Within r2SCAN+rVV10, AgGaSeTe [Cm, monoclinic] (uniaxially strained by -2.4% along [001]) is found to have an average DOS within approximately ±0.2 eV of the Fermi level of 0.354 states/eV per atom and a Fermi-surface average of v$_{F}$ of 6.758 10⁵ m/s. Within SevenNet-0 (machine-learned potential), lanthanum lutetium oxide (LaLuO$_{3}$) [I4/mcm, tetragonal] is found to have a volume per atom of 14.6 Å^3/atom. galena (PbS) was studied in PET-OMat-S (machine-learned potential), where its formation energy equals -0.55 eV atom⁻¹. As measured, it has a formation enthalpy of -100.4 kJ/mol (298 K). ordered Sc$_{0.5}$Al$_{0.5}$N [P4/mmm, tetragonal] was studied in DFT (PBEsol) (remark: doubtful), where its lowest zone-center optical phonon frequency (negative if imaginary) equals 206.9 cm⁻¹. ordered Sn$_{0.5}$Ge$_{0.5}$Se$_{0.5}$Te$_{0.5}$ [R3m, rhombohedral] ([0001]–[1$\bar{1}$00] shear strain: +1.12%) was studied in DFT (PBE), where its effective mass of electrons equals 0.25 m_e. Ruddlesden-Popper Sr$_{2}$TiO$_{4}$ was studied in r2SCAN meta-GGA, where its volume per atom equals 13.7 Å^3/atom. Measurements on it find a volume of 13.58 Å³/atom (diffraction). TiSi$_{3}$O$_{8}$ [I$\bar{4}$2d, tetragonal] (I212121 atomic arrangement) was studied in r2SCAN meta-GGA, where its computed energy gap equals 4.68 eV. calcium aluminum hafnium oxide (CaAl$_{2}$HfO$_{6}$) [P4/mmm, tetragonal] was studied in MACE-MPA-0+D3(BJ) (machine-learned potential), where its lowest zone-center optical phonon frequency (negative if imaginary) equals -172.2 cm⁻¹. Within r2SCAN+D3(BJ), SrBi$_{3}$ intermetallic [Pm$\bar{3}$m, cubic] (remark: doubtful) is found to have an average DOS within approximately ±0.2 eV of the Fermi level of 0.481 states/eV per atom and a Fermi-surface average of v$_{F}$ of 9.505 10⁵ m/s. Within PET-OMat-S (machine-learned potential), indium scandium aluminum nitride (In$_{4}$ScAlN$_{6}$) [P3m1, trigonal] (pressure: 15 GPa) (remark: without LO-TO splitting) is found to have a top zone-centre optical mode of 796 cm⁻¹. Within PBE+U, ordered Hf$_{0.25}$Ti$_{0.75}$S$_{2}$ [Cm, monoclinic] is found to have a hole conductivity effective mass (directional harmonic mean) of 0.927 m_e. indium oxide (In$_{2}$O) [Pn$\bar{3}$m, cubic] was studied in PET-OMAD-S (machine-learned potential), where its volume per atom equals 21.4 Å^3/atom.